orthorhombic BaZn₂As₂, geometry optimized with r2SCAN
functional: G0W0 from r²SCAN
computed VBM–CBM gap: 0.9 eV
lab value: BaZn2As2 (tetragonal ThCr2Si2-type (beta), I4/mmm): band gap = 0.23 eV (ceramic, four-probe dc conductivity)

C14 Laves phase NbFe₂ (space group No. 194)
functional: PET-OMat (a learned potential that was trained on PBE), at its own relaxed structure and not DFT's
E_form: -0.1 eV atom⁻¹
lab value: formation enthalpy = -40.8 kJ/mol (C14 Laves (MgZn2 type), drop solution calorimetry)

zinc blende ZnSe (space group No. 216)
functional: revPBE+D3
elastic constant C33: 86.1 GPa
elastic constant C44: 38.0 GPa
elastic constant C66: 38.0 GPa
lab value: C44 = 44.05 GPa (cubic, single crystal, 298 K)

zinc blende CdTe
functional: r²SCAN+D4
bulk elastic modulus: 42 GPa
lab value: bulk modulus = 42 GPa (zincblende, powder, high-pressure XRD)

Ba4Cu3Ge20 (space group Pm-3n)
functional: AM05
V/N: 22 Å3/atom
lab value: volume = 22.53 Å³/atom (diffraction)

tephroite (Mn₂SiO₄)
functional: vdW-DF3-opt2
V/N: 11 Å3/atom
lab value: volume = 11.62 Å³/atom (diffraction)

orthorhombic CuGeO3 (space group Pmma)
functional: RPBE
remark: it relaxed far from the starting structure; of the electrons alone, at long wavelengths
refractive index (RI): 2.06
birefringence: 0.968

α-AgGaO2 (space group R-3m)
functional: SCAN
computed direct band gap: 2.27 eV
lab value: AgGaO2 (β, Pna21): band gap = 2.1 eV